Calculated properties

monoclinic GeSiO$_4$ [Cc] (-1.6% (001) biaxial strain) was studied in DFT (PBE), where its energy relative to the unstrained cell equals 2.182 meV/atom and its mean in-plane stress, positive in tension equals -1.100 GPa.
α-cristobalite germanium dioxide (-0.8% (001) biaxial strain) was studied in DFT-LDA, where its volume equals 12.8 Å³/atom. Experimentally, unstrained GeO2 (P42/mnm) has a volume of 9.26 Å³/atom (diffraction).
Within DFT (PBE), monoclinic RuZrGe$_2$Si$_2$ [C2] (uniaxial [010] strain of -1%) is found to have a volume of 15.7 Å³/atom.
Within DFT (PBE), monoclinic In$_3$Al$_5$P$_2$As$_2$Sb$_4$ [Cm] is found to have a calculated smallest direct gap of 0.398 eV.
Within DFT (PBE), wurtzite InN [P63mc] (+1.5% biaxial strain in the (0001) plane) is found to have a lowest optical phonon at the zone centre (negative if imaginary) of 86.73 cm⁻¹.
trigonal Ca$_2$SrF$_6$ [P$\bar{3}$m1] (-1.2% (0001) biaxial strain) was studied in DFT (PBE), where its energy relative to the unstrained cell equals 1.619 meV/atom and its mean in-plane stress, positive in tension equals -1.369 GPa.
rhombohedral InSc$_2$YN$_4$ [R3m] was studied in PW91, where its electron effective mass equals 0.42 m_e.
trigonal NbTaN$_2$ [P3m1] was studied in MACE-MPA-0 (machine-learned potential), where its volume equals 10.8 Å³/atom.
Within r2SCAN+D4, Sb [P4/mmm] (remark: doubtful) is found to have a density of states within about 0.4 eV of the Fermi level of 0.526 states/eV per atom and an energy relative to the Pm-3m structure of -8.10 meV/atom.
Within MACE-MPA-0 (machine-learned potential), monoclinic Ti$_3$ZrO$_8$ [P2] (under 10 GPa pressure) is found to have a lowest optical phonon at the zone centre (negative if imaginary) of 73.90 cm⁻¹.
Within DFT (PBE), rhombohedral AgBS$_2$ [R3m] (remark: doubtful) is found to have an electron effective mass of 0.18 m_e.
Within SevenNet-0 (machine-learned potential), B1 magnesium oxide is found to have a shear modulus (Hill average) of 87.87 GPa, a Young's modulus (Hill average) of 215.1 GPa, an energy relative to the wurtzite structure of -79.00 meV/atom, a Poisson's ratio (Hill average) of 0.224, a longitudinal speed of sound in a polycrystal of 8.431 km/s and a transverse speed of sound in a polycrystal of 5.028 km/s. In the lab, it shows a shear modulus of 129 GPa (treated as isotropic solid), a Young's modulus of 310 GPa (NaCl type, polycrystal), a Poisson's ratio of 0.18 (rock salt, 293 K), a longitudinal speed of sound of 9.709 km/s (rock salt, 293 K, Hill average of single-crystal constants, resonance) and a transverse speed of sound of 5.963 km/s (polycrystal, 308 K, ultrasonic interferometry).
Within DFT (PBEsol), ordered TiW₀.₅Mo₀.₅Si₂ [Pmm2, No. 25] ((001) biaxial strain, ε_∥ = +3%, ε_⊥ = 0) is found to have a mean distance to the nearest neighbour of 2.647 Å, a shortest distance from W to its first shell of neighbours of 2.627 Å and a longest distance from W to its first shell of neighbours of 3.141 Å.
CoNiSi2As2 [R3m] (+3.6% shear strain between [1-100] and [11-20]) was studied in PET-OMat-S (machine-learned potential), where its energy relative to the unstrained cell equals 0.800 meV/atom and its shear stress equals 0.506 GPa.
orthorhombic W$_2$Ta [Fmmm] (uniaxial [010] strain of +1.5%) was studied in EAM (force field), where its energy relative to the unstrained cell equals 3.786 meV/atom and its uniaxial stress, positive in tension equals 4.939 GPa.
cubic BiAgLi$_2$ [Fm$\bar{3}$m] (in the Li$_2$AgSn lattice) was studied in PET-OMAD-S (machine-learned potential), where its bulk modulus equals 62 GPa.